DFT results

compound  space group  theory  remark  magnetic moment [μB/atom]  measured
EuTiO3  Pm-3m  vdW-DF3-opt2  in its own antiferromagnetic order  0.0  EuTiO3 (I4/mcm): saturation moment per atom = 1.386 μB (powder, in a saturating field, 1.3 K, saturation magnetisation above 1.4 T)